{"formula": "HfZrC2", "sg": "P4/mmm", "xc": "DFT-PBEsol", "density of states within about 0.2 eV of the Fermi level [states/eV per atom]": 0.143, "shear modulus (Hill average) [GPa]": 179.7, "Young's modulus (Hill average) [GPa]": 433.3, "elastic constant C11 [GPa]": 477.9, "elastic constant C12 [GPa]": 151.8, "elastic constant C13 [GPa]": 106.3}
{"formula": "MgCuO₂", "sg": "P6̄m2, no. 187", "xc": "DFT-PBE", "density of states within about 0.2 eV of the Fermi level [states/eV per atom]": 0.455, "mean Fermi velocity [10⁵ m/s]": 2.890}
{"formula": "TaOsHgZn", "sg": "P4mm, no. 99", "case": "at p = 8 GPa", "xc": "DFT-r2SCAN", "density of states within about 0.2 eV of the Fermi level [states/eV per atom]": 0.428, "mean Fermi velocity [10⁵ m/s]": 4.953}
{"formula": "HfNaTeSe", "sg": "R3m, no. 160", "case": "at p = 8 GPa", "xc": "DFT-PBE", "density of states within about 0.2 eV of the Fermi level [states/eV per atom]": 0.401, "mean Fermi velocity [10⁵ m/s]": 5.265}
{"formula": "Nb4CN3", "sg": "Cmmm", "case": "+4.5% shear strain between [001] and [100]", "xc": "LAK", "density of states within about 0.2 eV of the Fermi level [states/eV per atom]": 0.366}
{"formula": "ordered PtGe₀.₅Si₀.₅", "sg": "P2₁/m, no. 11", "case": "+3% (010) biaxial strain, out-of-plane dimension fixed", "xc": "MS2", "density of states within about 0.2 eV of the Fermi level [states/eV per atom]": 0.275}
{"formula": "beta′-MgAg", "xc": "DFT-r2SCAN", "density of states within about 0.2 eV of the Fermi level [states/eV per atom]": 0.275, "mean Fermi velocity [10⁵ m/s]": 13.38, "shear modulus (Hill average) [GPa]": 31.74, "Young's modulus (Hill average) [GPa]": 82.92, "elastic constant C11 [GPa]": 89.65, "elastic constant C12 [GPa]": 62.19, "observed": "C11 83.8 GPa (single crystal, 300 K, ultrasonic pulse-echo), C12 56 GPa (B2, single crystal, 298 K)"}
{"formula": "CdZn2Sb2", "sg": "P-3m1", "xc": "PBEsol+D3(BJ)", "density of states within about 0.2 eV of the Fermi level [states/eV per atom]": 0.260}
{"formula": "AlB2-type niobium diboride", "sg": "P6/mmm, no. 191", "case": "+2% axial strain in the [0001] direction", "xc": "DFT-PBEsol", "density of states within about 0.2 eV of the Fermi level [states/eV per atom]": 0.350, "mean Fermi velocity [10⁵ m/s]": 8.204, "energy relative to the unstrained cell [meV/atom]": 4.195, "uniaxial stress, positive in tension [GPa]": 7.175}
{"formula": "La₃Ag₃Si₂Ge", "sg": "P6̄, no. 174", "case": "under biaxial strain of -0.5% in the (0001) plane", "xc": "DFT-PBE", "remark": "doubtful", "density of states within about 0.2 eV of the Fermi level [states/eV per atom]": 0.172}
{"formula": "KScNb₂O₆", "sg": "I4̄2m, no. 121", "xc": "DFT-PBEsol", "density of states within about 0.2 eV of the Fermi level [states/eV per atom]": 0.601}
{"formula": "Mo4N3", "sg": "I4/mmm", "case": "at 4 GPa", "xc": "DFT-PBE", "density of states within about 0.2 eV of the Fermi level [states/eV per atom]": 0.915}
{"formula": "GeSi₂C₃", "sg": "P3m1, no. 156", "xc": "DFT (LDA)", "density of states within about 0.2 eV of the Fermi level [states/eV per atom]": 0.245}
{"formula": "ReSb4", "sg": "P-1", "xc": "DFT-PBEsol", "density of states within about 0.2 eV of the Fermi level [states/eV per atom]": 0.359}
{"formula": "Ti₃NbB₄", "sg": "Pm, no. 6", "case": "under biaxial strain of -1.2% in the (010) plane", "xc": "DFT-r2SCAN", "density of states within about 0.2 eV of the Fermi level [states/eV per atom]": 0.419}
{"formula": "ZrAl3-type Pd₃Mg", "xc": "r²SCAN+SOC", "density of states within about 0.2 eV of the Fermi level [states/eV per atom]": 0.797}